| Compound | Space group | Functional | Remark | B/G ratio | Longitudinal wave speed cL [km s⁻¹] | vt [km s⁻¹] | Average speed of sound [km s⁻¹] | Debye temp. [K] | Minimum lattice thermal conductivity [W m⁻¹ K⁻¹] | measured |
|---|---|---|---|---|---|---|---|---|---|---|
| Fe2La3P2N3 | I4/mmm | r2SCAN | metallic, and in good metals electrons carry most of the heat | 1.64 | 6.46 | 3.74 | 4.15 | 497 | 1.3 | - |
| FeCuSb2 | P-3m1 | r2SCAN | metallic, and in good metals electrons carry most of the heat | 2.40 | 4.06 | 2.10 | 2.35 | 261 | 0.64 | - |
| Ta3SiN | Cmcm | r2SCAN | metallic, and in good metals electrons carry most of the heat | 2.01 | 5.61 | 3.07 | 3.42 | 424 | 1.1 | - |
| BiCaO2Cl | P2_1/m | r2SCAN | - | 2.38 | 3.83 | 1.98 | 2.22 | 244 | 0.59 | - |
| TlClO3 | R3m | r2SCAN | - | 2.22 | 2.59 | 1.38 | 1.54 | 178 | 0.45 | - |
| IrRh4Ti5 | P4/mmm | r2SCAN | metallic, and in good metals electrons carry most of the heat | 3.04 | 5.55 | 2.66 | 2.99 | 362 | 1.0 | - |
| NiTaP2 | Pnma | r2SCAN | metallic, and in good metals electrons carry most of the heat | 1.77 | 6.09 | 3.46 | 3.84 | 479 | 1.3 | - |
| MnTi2Si3 | P6_3/mmc | r2SCAN | metallic, and in good metals electrons carry most of the heat | 1.48 | 8.00 | 4.76 | 5.27 | 667 | 1.8 | - |
| C14 Be2Cr | - | r2SCAN | - | 0.73 | 9.21 | 6.41 | 6.97 | 980 | 2.7 | - |
| Al3PdIr2Zr2Hf | Amm2 | r2SCAN | metallic, and in good metals electrons carry most of the heat | 2.73 | 5.03 | 2.49 | 2.80 | 322 | 0.83 | - |
| La2Rh6B | Fm-3m | r2SCAN | metallic, and in good metals electrons carry most of the heat | 2.70 | 4.86 | 2.42 | 2.72 | 320 | 0.84 | - |
| La3GeSi | Pmmn | r2SCAN | metallic, and in good metals electrons carry most of the heat | 1.66 | 3.84 | 2.22 | 2.46 | 240 | 0.49 | - |
| BiCa3Te4 | I4/mmm | r²SCAN+rVV10 | metallic, and in good metals electrons carry most of the heat | 2.08 | 3.70 | 2.00 | 2.24 | 208 | 0.42 | - |
| Cr2As3 | C2/m | r2SCAN | metallic, and in good metals electrons carry most of the heat | 1.39 | 5.12 | 3.10 | 3.43 | 395 | 0.94 | - |
| Ga3ZnPt2 | Pmc2_1 | r2SCAN | metallic, and in good metals electrons carry most of the heat | 2.80 | 4.14 | 2.03 | 2.28 | 273 | 0.74 | - |
| IrZr3S | Cmcm | r2SCAN | metallic, and in good metals electrons carry most of the heat | 2.13 | 5.22 | 2.81 | 3.13 | 345 | 0.82 | - |
| Ca8P5Se | I-4 | r2SCAN | metallic, and in good metals electrons carry most of the heat | 1.70 | 5.80 | 3.33 | 3.70 | 382 | 0.84 | - |
| Fe2Sr2As2N | C2/m | r2SCAN | - | 1.63 | 4.61 | 2.68 | 2.97 | 327 | 0.76 | - |
| Ba4As | Cm | r²SCAN+rVV10 | metallic, and in good metals electrons carry most of the heat | 2.00 | 2.48 | 1.36 | 1.52 | 123 | 0.21 | - |
| monoclinic iron germanide | - | r2SCAN | metallic, and in good metals electrons carry most of the heat | 1.63 | 5.14 | 2.99 | 3.31 | 408 | 1.1 | FeGe (P6/mmm): mean speed of sound 3.06 km/s (powder, 298 K, 57Fe nuclear inelastic scattering); FeGe (cubic B20, P213): Debye temperature 390 K (single crystal, calorimetric, low-temperature specific heat) |
| Zn4Sr3Si2 | C2/m | r2SCAN | metallic, and in good metals electrons carry most of the heat | 1.60 | 4.45 | 2.60 | 2.88 | 296 | 0.64 | - |
| In4Ir2La3 | P-6 | r2SCAN | metallic, and in good metals electrons carry most of the heat | 2.63 | 3.63 | 1.82 | 2.05 | 208 | 0.47 | - |
| Sr6CdHfB6O18 | R-3 | r2SCAN | - | 1.86 | 5.29 | 2.96 | 3.30 | 422 | 1.2 | - |
| Bi3Al2Ba2 | C2/m | r²SCAN+rVV10 | metallic, and in good metals electrons carry most of the heat | 2.18 | 2.77 | 1.48 | 1.65 | 150 | 0.30 | - |